Calculated properties

| Compound | Space group | Case | Method | Result | observed |
|---|---|---|---|---|---|
| Fe3VO6 | P-1 | - | r2SCAN+U | volumetric mass density 4.70 g/cc; formation energy with respect to competing phases 46 meV atom⁻¹ | - |
| CsCu2GaSe3 | Ama2 | - | HSE06 | computed electronic band gap 0.7 eV | - |
| Fr2KYCl6 | Fm-3m | - | HSE06 | computed electronic band gap 6.2 eV | - |
| ZnInGaTe4 | I-4 | - | HSE06 | computed electronic band gap 1.8 eV | - |
| InC3Te | P-6m2 | - | r2SCAN+rVV10 | V/N 20 Å^3/atom | - |
| Cu3Fe5O12 | Im-3 | - | r2SCAN+U | volumetric mass density 5.61 g/cc; formation energy with respect to competing phases 165 meV atom⁻¹; density of states at the Fermi energy 0.23 per eV per atom | - |
| cobalt oxyhydroxide | P2_1/c | - | r2SCAN+U+rVV10 | computed minimum vertical gap between the valence and conduction bands 2.00 eV | - |
| PbCl2-type barium fluoride | - | - | PBE | V/N 19 Å^3/atom | BaF2 (Fm-3m): volume = 19.86 Å³/atom (diffraction) |
| RbK3Pt2C4 | P6_3mc | - | r2SCAN | formation energy -0.1 eV/atom | - |
| V3AsN | Cmcm | spin-paired calculation | r2SCAN | volumetric mass density 6.79 g/cc; E_coh per atom 5.19 eV/atom; density of states at the Fermi energy 0.79 per eV per atom | - |
| La2AgRuO6 | P2_1/c | - | r2SCAN | computed minimum vertical gap between the valence and conduction bands 1.18 eV | - |
| Li10Pd2O7 | I-4m2 | - | r2SCAN | computed minimum vertical gap between the valence and conduction bands 0.25 eV | - |
| Rb2CrF6 | P6_3mc | - | r2SCAN+rVV10 | computed electronic band gap 0.8 eV | - |
| zirconium sesquioxide | Pnma | - | PBE | volumetric mass density 6.74 g/cc; E_coh per atom 7.37 eV/atom; density of states at the Fermi energy 0.34 per eV per atom | - |
| UMoTcSb | F-43m | - | PBE | magnetic moment 0.0 Bohr magnetons per atom | - |
| Mg4Hg2CdF12 | P-31m | - | r2SCAN | computed electronic band gap 3.6 eV | - |
| ilmenite-type manganese metastannate | - | - | r2SCAN+U+rVV10 | largest site-resolved magnetic moment 4.20 μB; μ_0M 0.00 T; min(E_non-FM) − E_FM -13 meV per magnetic atom | - |
| Li5Fe2N4 | C2 | - | r2SCAN | magnetic moment 0.1 Bohr magnetons per atom | - |
| TcNi6Ga | P4/mmm | - | r2SCAN | magnetic moment 0.3 Bohr magnetons per atom | - |
| K2NiPdF6 | Fm-3m | - | r2SCAN+U | volumetric mass density 4.19 g/cc; formation energy with respect to competing phases 7 meV atom⁻¹ | - |
| double perovskite La2FeCrO6 | R-3 | - | r2SCAN+U | formation energy -3.0 eV/atom | - |
| L12 CrNi3 | - | - | r2SCAN | magnetic moment 0.6 Bohr magnetons per atom | - |
| CrRhP | P-62m | - | PBE | largest site-resolved magnetic moment 2.58 μB; μ_0M 0.00 T; absolute spin polarisation at the Fermi level 0.0 %; min(E_non-FM) − E_FM -159 meV per magnetic atom | - |
| NaCl-type calcium selenide | - | - | HSEsol | V/N 25 Å^3/atom | - |